Calculated properties

When hexagonal Nb4MoC2N3 in P-6m2, hexagonal is calculated with MACE-MPA-0 (machine-learned potential), the E_form is -0.68 eV/atom.
We ran MS2 on tetragonal AuInTe2 in P-4m2, tetragonal (remark: doubtful: it includes the strain energy of another functional's geometry) and found that its E_form is -0.19 eV/atom.
We ran HSE06 on monoclinic Zr2Zn in C2/m, monoclinic and found that its E_form is -0.20 eV/atom.
We ran r²SCAN on Al3BSb4 in Amm2 and found that its E_form is 0.02 eV/atom.
We ran WC on tetragonal TiPtAuAg in I-4m2, tetragonal (remark: doubtful: it includes the strain energy of another functional's geometry) and found that its E_form is -0.40 eV/atom.
We ran HSE06 on TiMo2Pt2Al3 in P4mm and found that its E_form is -0.60 eV/atom.
When D0c Pt3Al is calculated with PBEsol, the E_form is -0.72 eV/atom. Measurements on Pt3Al (P4/mbm) find a formation enthalpy of -280 kJ/mol, or -0.7255 eV/atom (quoted from the de Boer 1988 and Pretorius 1991 compilations).
We ran r2SCAN+SOC on rhombohedral In3Al2P2As3 in R3m, rhombohedral and found that its E_form is -0.46 eV/atom.
When Ta3ZrVN5 in P3m1 is calculated with LDA (remark: doubtful: it includes the strain energy of another functional's geometry), the E_form is -1.80 eV/atom.
We ran r²SCAN on monoclinic MoSnS2Te2 in C2, monoclinic and found that its E_form is -0.25 eV/atom.
When SrGaInS4 in P4/nbm is calculated with r2SCAN+D3(BJ)-ATM+SOC, the E_form is -1.33 eV/atom.
We ran PET-MAD-S 1.6 (machine-learned potential) on monoclinic Ti4Si3Ge in Cm, monoclinic and found that its E_form is -0.75 eV/atom.